{"formula": "Cs2HfF6", "sg": "P-3m1", "measured": "a = 6.39, c = 5 Å (hexagonal, powder, X-ray diffraction card)", "xc": "vdW-DF2", "lattice constant a [Å]": 6.508, "lattice constant c [Å]": 5.066}
{"formula": "scheelite CaWO4", "case": "r2SCAN-optimized structure", "xc": "QSGW", "computed band gap [eV]": 7.73}
{"formula": "D022 VAl3", "xc": "PBE0", "net moment [μB per atom]": 0.00}
{"formula": "hetaerolite (ZnMn2O4)", "xc": "vdW-DF-cx", "remark": "in its own antiferromagnetic order", "net moment [μB per atom]": 0.00}
{"formula": "zero-dimensional perovskite Cs4PbBr6", "xc": "r²SCAN", "energy of formation [eV per atom]": -1.80}
{"formula": "cubic PbF2", "measured": "shear modulus = 22.43 GPa (fluorite, 298 K, Hill average of single-crystal elastic constants, resonance), Young's modulus = 60.6 GPa (β), Poisson's ratio = 0.33 (β), C11 = 88.8 GPa (fluorite, single crystal), C12 = 47.1 GPa (at room temperature)", "xc": "MS2", "isotropic shear modulus [GPa]": 23.8, "isotropic Young's modulus [GPa]": 64.7, "isotropic Poisson's ratio": 0.360, "elastic constant C11 [GPa]": 113, "elastic constant C12 [GPa]": 58.8, "elastic constant C13 [GPa]": 58.8}
{"formula": "BaGa2Si2O8", "sg": "C2/c", "xc": "revPBE+D3", "remark": "of the electrons alone, at long wavelengths", "refractive index": 1.69, "birefringence": 0.0187}
{"formula": "delafossite CuGaO2", "sg": "R-3m", "measured": "highest zone-centre phonon = 729 cm⁻¹ (rhombohedral delafossite, Raman spectroscopy)", "xc": "AM05", "remark": "without LO-TO splitting", "top optical phonon [cm⁻¹]": 702}
{"formula": "aluminate sodalite Ca4Al6WO16", "sg": "I-43m", "xc": "r2SCAN+rVV10", "computed least direct gap [eV]": 4.41}
{"formula": "Ba2BiInS5", "sg": "Cmc21", "measured": "band gap = 1.55 eV (UV-vis-NIR optical absorption)", "xc": "HSEsol", "computed band gap [eV]": 2.23}
{"formula": "alpha-KHF2", "sg": "I4/mcm", "measured": "a = 5.67, c = 6.81 Å (tetragonal)", "xc": "LDA", "lattice constant a [Å]": 5.461, "lattice constant c [Å]": 6.513}
{"formula": "Th3Si2", "sg": "P4/mbm", "measured": "a = 7.841, c = 4.166 Å (tetragonal)", "xc": "RPBE", "lattice constant a [Å]": 7.886, "lattice constant c [Å]": 4.187}